Computed values

## hexagonal Zr2Al3C4 (zirconium aluminum carbide) (P6_3/mmc, #194)
PBE results
density of states within about 0.4 eV of the Fermi level: 0.113 states/eV per atom

## orthorhombic CoVO4 (cobalt vanadium oxide) (Cmmm, #65)
PBEsol results
density of states within about 0.4 eV of the Fermi level: 0.532 states/eV per atom

## hexagonal TaNbTiN3 (tantalum niobium titanium nitride) (P-6m2, #187), ε_[11-20] = +2%, uniaxial
revTPSS results
density of states within about 0.4 eV of the Fermi level: 0.362 states/eV per atom
energy relative to the unstrained cell: 5.976 meV/atom
uniaxial stress, positive in tension: 9.615 GPa

## TiMoN2 (C2/m), -0.8% biaxial strain in the (100) plane
PBEsol results
density of states within about 0.4 eV of the Fermi level: 0.360 states/eV per atom
energy relative to the unstrained cell: 2.692 meV/atom
mean in-plane stress, positive in tension: -5.610 GPa

## CoNi2RhAl4 (P4/mmm)
PBEsol results
density of states within about 0.4 eV of the Fermi level: 0.529 states/eV per atom
spin polarisation near the Fermi level: -1.91 %
largest spin moment on one atom: 0.427 μB
energy relative to the Pmmm order: 3.719 meV/atom

## hexagonal Nb2SSe3 (P-6m2, #187)
LDA results
remark: doubtful
density of states within about 0.4 eV of the Fermi level: 0.720 states/eV per atom

## orthorhombic TaW7N8 (tantalum tungsten nitride) (Fmm2, #42), lattice parameters set to TaNb7N8 values
LDA results
density of states within about 0.4 eV of the Fermi level: 0.492 states/eV per atom

## kagome LuMn6Sn6 (P6/mmm, #191), (0001) biaxial strain, ε = +2%
PBE results
density of states within about 0.4 eV of the Fermi level: 0.603 states/eV per atom
spin polarisation near the Fermi level: -17.33 %
largest spin moment on one atom: 2.286 μB
energy relative to the unstrained cell: 10.79 meV/atom
mean in-plane stress, positive in tension: 4.813 GPa
experimental value: unstrained LuMn6Sn6 (P6/mmm): ordered moment 2.14 μB (for Mn, 2 K, neutron diffraction)

## SnGe3 (C2/m)
WC results
density of states within about 0.4 eV of the Fermi level: 0.084 states/eV per atom

## trigonal NbSeTe (P3m1, #156), (0001) biaxial strain, ε∥ = -3.6%, ε⊥ = 0
PBE+D3(BJ) results
density of states within about 0.4 eV of the Fermi level: 0.775 states/eV per atom
energy relative to the unstrained cell: 34.72 meV/atom
mean in-plane stress, positive in tension: -7.068 GPa

## MoCr3O8 (P2/m), -2.4% uniaxial strain along [001]
revPBE results
density of states within about 0.4 eV of the Fermi level: 0.332 states/eV per atom
spin polarisation near the Fermi level: 64.15 %
largest spin moment on one atom: 2.106 μB

## trigonal WReS2Se2 (P-3m1, #164)
LDA results
density of states within about 0.4 eV of the Fermi level: 0.414 states/eV per atom

## orthorhombic TaW2O8 (tantalum tungsten oxide) (Amm2, #38), ε_[010] = +0.8%, uniaxial
PBEsol results
density of states within about 0.4 eV of the Fermi level: 0.192 states/eV per atom
energy relative to the unstrained cell: 0.826 meV/atom
uniaxial stress, positive in tension: 3.165 GPa

## monoclinic HfTi7Si8 (hafnium titanium silicide) (Pm, #6)
r2SCAN+SOC results
density of states within about 0.4 eV of the Fermi level: 0.353 states/eV per atom

## tetragonal Pb3ZrPtSe7 (lead zirconium platinum selenide) (I4mm, #107)
PBE results
density of states within about 0.4 eV of the Fermi level: 0.331 states/eV per atom

## hexagonal LiHgC12 (lithium mercury carbide) (P6/mmm, #191)
PBE results
density of states within about 0.4 eV of the Fermi level: 0.133 states/eV per atom
elastic constant C11: 576.7 GPa
elastic constant C12: 93.71 GPa
elastic constant C13: -0.05 GPa
elastic constant C33: 2.06 GPa
elastic constant C44: 0.08 GPa

## monoclinic Ge2BiSb3Se8 (Cm, #8)
rev-vdW-DF2 results
density of states within about 0.4 eV of the Fermi level: 0.349 states/eV per atom

## tetragonal Ba2CaTa3O9 (barium calcium tantalum oxide) (P4/mmm, #123)
PBE results
remark: doubtful
density of states within about 0.4 eV of the Fermi level: 0.225 states/eV per atom

## Pt5SSe5Te4 (P3m1)
PBE+D3(BJ) results
remark: doubtful: the average over energy may be far from the value at the Fermi level itself, and can even change the other way
density of states within about 0.4 eV of the Fermi level: 0.330 states/eV per atom

## rhombohedral CoIrNi2Si8 (cobalt iridium nickel silicide) (R-3m, #166), ε_[0001] = +2%, uniaxial
r2SCAN results
density of states within about 0.4 eV of the Fermi level: 0.187 states/eV per atom

## Ca3Cu2O4Cl2 (I4/mmm), +2.4% uniaxial strain along [001], other dimensions held
PBE results
density of states within about 0.4 eV of the Fermi level: 0.147 states/eV per atom
energy relative to the unstrained cell: 0.191 meV/atom
uniaxial stress, positive in tension: 0.410 GPa

## orthorhombic IrPtO4 (iridium platinum oxide) (Pmmm, #47)
PBE results
density of states within about 0.4 eV of the Fermi level: 0.514 states/eV per atom

## hexagonal iron monoantimonide (P6_3/mmc, #194), ↑↓↑↓ spin stacking of (10-10) planes
LAK results
density of states within about 0.4 eV of the Fermi level: 0.678 states/eV per atom
largest spin moment on one atom: 2.391 μB

## orthorhombic Co3Pt2Cu3Al8 intermetallic (Pmm2, #25)
r2SCAN results
density of states within about 0.4 eV of the Fermi level: 0.291 states/eV per atom
spin polarisation near the Fermi level: 1.76 %
largest spin moment on one atom: 0.887 μB

## Mn6Pt5Cu (Pmmm)
PBEsol results
density of states within about 0.4 eV of the Fermi level: 0.550 states/eV per atom
spin polarisation near the Fermi level: -22.82 %
largest spin moment on one atom: 3.968 μB

## tetragonal Mo2CuNiAl8 intermetallic (P4/mmm, #123)
PBEsol results
density of states within about 0.4 eV of the Fermi level: 0.197 states/eV per atom

## orthorhombic Cu2Al2HfSnO8 (Imm2, #44)
LDA results
density of states within about 0.4 eV of the Fermi level: 0.347 states/eV per atom
spin polarisation near the Fermi level: -19.65 %
largest spin moment on one atom: 0.131 μB

## CdSnZnO3 (P4mm), on the lattice of MgSnZnO3
rev-vdW-DF2 results
remark: doubtful
density of states within about 0.4 eV of the Fermi level: 0.155 states/eV per atom

## Mo3VS8 (Imm2), +3% shear strain between [100] and [001]
GFN1-xTB (tight binding) results
density of states within about 0.4 eV of the Fermi level: 0.419 states/eV per atom

## orthorhombic HfWV2O8 (hafnium tungsten vanadium oxide) (Cmm2, #35)
PBEsol results
density of states within about 0.4 eV of the Fermi level: 0.377 states/eV per atom
spin polarisation near the Fermi level: 57.41 %
largest spin moment on one atom: 1.311 μB

## tetragonal W2CrO9 (tungsten chromium oxide) (P4/mmm, #123)
PBEsol results
density of states within about 0.4 eV of the Fermi level: 0.362 states/eV per atom
spin polarisation near the Fermi level: -12.95 %
largest spin moment on one atom: 0.160 μB

## TaSiCSn (P3m1), at 20 GPa
PBEsol results
density of states within about 0.4 eV of the Fermi level: 0.636 states/eV per atom